DFT results

When Cs₂AgSbI₆ [P4/mmm, #123] is calculated with PBE, the volume per atom is 45.6 Å³/atom. When Ruddlesden-Popper Sr₂MoO₄ is calculated with PBEsol, the enthalpy of formation is -2.62 eV/atom. When WIrO4 [P-6m2] is calculated with PBE+D3(BJ), the electronic DOS in a window of about ±0.2 eV centered on the Fermi energy is 0.969 states/eV per atom. We ran PBEsol on MnFe₂Ni₉ [P3̄m1, #164] (-1.5% uniaxial strain along [11-20]) and found that its electronic DOS in a window of about ±0.4 eV centered on the Fermi energy is 0.829 states/eV per atom, its spin polarisation of the electronic states near the Fermi level is -32.55 %, its maximum atom-resolved spin moment is 3.056 μ_B, its strain energy is 2.421 meV atom⁻¹ and its longitudinal stress in uniaxial tension (+) or compression (−) is -4.952 GPa. When AuCuSn₂ [P3̄m1, #164] (+1.5% uniaxial strain along [1-100], other dimensions held) is calculated with PBE, the strain energy is 1.115 meV atom⁻¹ and the longitudinal stress in uniaxial tension (+) or compression (−) is 1.369 GPa. We ran PET-MAD-S 1.6 (machine-learned potential) on SnGeSi2O8 [C2] (-3% biaxial strain in the (001) plane) and found that its strain energy is 3.377 meV atom⁻¹ and its mean biaxial stress (tension positive) is -1.197 GPa. We ran MACE-MPA-0 (machine-learned potential) on ε-In₂S₃ (+1.6% biaxial strain in the (0001) plane) and found that its strain energy is 4.932 meV atom⁻¹ and its mean biaxial stress (tension positive) is 2.134 GPa. We ran PBE on MoTaTe₄ [P6̄m2, #187] (remark: doubtful: it includes the strain energy of another functional's geometry) and found that its enthalpy of formation is -0.31 eV/atom. We ran PBEsol on a sheet of GaSe (-0.8% biaxial strain in its plane) (remark: without LO-TO splitting) and found that its ω_max(Γ) is 316 cm⁻¹. When Ru is calculated with PBE, the volume per atom is 13.7 Å³/atom. Experiment gives it a volume of 13.55 Å³/atom (diffraction). We ran PBEsol on Sc₂InGaN₄ [P2₁/m, #11] (-2.4% biaxial strain in the (001) plane, other dimensions held) (remark: doubtful) and found that its strain energy is 21.32 meV atom⁻¹. When orthorhombic CrB (+2% uniaxial strain along [010], other dimensions held) is calculated with r2SCAN, the electronic DOS in a window of about ±0.2 eV centered on the Fermi energy is 0.622 states/eV per atom, the mean magnitude of the group velocity on the Fermi surface is 3.536 10⁵ m/s, the strain energy is 6.388 meV atom⁻¹ and the longitudinal stress in uniaxial tension (+) or compression (−) is 11.88 GPa.